Computed values

When orthorhombic Cu<sub>2</sub>GeSe<sub>3</sub> in Imm2 (+1% biaxial strain in the (010) plane) is calculated with HSE12s (remark: doubtful), the theoretical lowest direct bandgap is 0.290 eV. In the lab, unstrained Cu2GeSe3 (Imm2) shows a band gap of 0.78 eV (direct). We ran GGA-PBEsol on rhombohedral Fe<sub>5</sub>Co<sub>3</sub> in R32 and found that its formation energy is 0.1 eV/atom. When MgMnCo2 in P4/mmm (-0.75% biaxial strain in the (001) plane) is calculated with HSE (remark: doubtful: it relaxed to a cell whose proportions differ from the given one's by over 8%), the average volume per atom is 15 Å³/atom. When trigonal HfTi<sub>2</sub>Te<sub>6</sub> in P-31m is calculated with HSE06+D3(BJ), the formation energy is -0.9 eV/atom. We ran HSE on orthorhombic BaPtGaSn<sub>2</sub> in Fmm2 and found that its electronic DOS in a window of about ±0.4 eV centered on the Fermi energy is 0.299 states/eV per atom. We ran AM05 on orthorhombic LaCo<sub>2</sub>Si<sub>2</sub> in Fmmm and found that its electronic DOS in a window of about ±0.4 eV centered on the Fermi energy is 0.796 states/eV per atom. We ran WC on rhombohedral AuSn<sub>2</sub> in R-3m and found that its electronic DOS in a window of about ±0.2 eV centered on the Fermi energy is 0.442 states/eV per atom and its avg. Fermi velocity v<sub>F</sub> is 9.615 10⁵ m/s. When monoclinic Li<sub>2</sub>Mg<sub>2</sub>TlGaO<sub>6</sub> in C2 is calculated with GGA-PBEsol, the average volume per atom is 10 Å³/atom. We ran r²SCAN on tetragonal Zr<sub>8</sub>Co<sub>2</sub>NiPt in P422 and found that its lowest q = 0 optical phonon frequency ν<sub>opt</sub> (minus sign if imaginary) is 73.17 cm^-1. When zinc-blende BP (-1.2% uniaxial strain along [001]) is calculated with GGA-PBEsol, the directionally averaged lattice thermal conductivity κ<sub>L</sub> at 300 K is 518.0 W/m·K, the κ<sub>L</sub> (⊥ c, 300 K) is 520.4 W/m·K, the phonon thermal conductivity along the c-axis at 300 K is 513.2 W/m·K and the κ<sub>l</sub>,avg (300 K, no isotope scattering) is 581.9 W/m·K. As measured, unstrained BP (F-43m) has a thermal conductivity of 350 W/(m K) (300 K) and a thermal conductivity of 540 W/(m K). As measured, unstrained BP (zincblende, F-43m) has a thermal conductivity of 4.6 W/(cm K). We ran PET-OMAD-S (machine-learned potential) on K2NiF4-type Sr<sub>2</sub>TiO<sub>4</sub> (+1.5% biaxial strain in the (110) plane) (remark: without LO-TO splitting) and found that its highest Γ-point phonon frequency is 535 cm^-1. In experiments on unstrained Sr2TiO4 (I4/mmm), the highest zone-centre phonon is 578 cm⁻¹ (powder, Raman). When tetragonal MgZn<sub>2</sub>SSe<sub>2</sub> in I-4m2 (+1% biaxial strain in the (100) plane) is calculated with r²SCAN, the theoretical electronic band gap is 2.4 eV.